As measured, AlB2 (P6/mmm) has a formation enthalpy of -67 kJ/mol (hexagonal). DFT (PBEsol) gives AlB2 [P6/mmm] an E_form of -0.07 eV per atom. Measurements on Ta2C (P-3m1) find a volume of 13.77 Å³/atom (293 K, diffraction). DFT (PBEsol) predicts that tantalum hemicarbide [R-3m, No. 166] has a V/N of 13.7 Å³ per atom. Measurements on unstrained ZnTe (cubic, F-43m) find a band gap of 2.26 eV (300 K). PBEsol+D3(BJ) predicts that zinc telluride (ε_[111] = +0.8%, uniaxial) has a calculated direct band gap of 1.399 eV. hybrid DFT (HSE06) predicts that Ca2CdBi2 [Cmc21] has a calculated electronic band gap of 0.39 eV. DFT-LDA gives WGeSi [I4mm] (remark: without LO-TO splitting) a highest Γ-point phonon frequency of 375 cm-1. optB88-vdW gives La₂CoNiS₆ [R-3, No. 148] a V/N of 19.1 Å³ per atom. r2SCAN+D3(BJ) gives hexagonal Sb₂Te [P-3m1, No. 164] (+1.6% axial strain along [1-100] at fixed cross-section) a density of states within about 0.2 eV of the Fermi energy of 0.066 states/eV per atom, an elastic strain energy of 2.069 meV atom⁻¹ and a σ (uniaxial, tension positive) of 1.322 GPa. rVV10 gives Sc₂GeSb₂Te₇ [P-3m1, No. 164] an E_form of -0.53 eV per atom.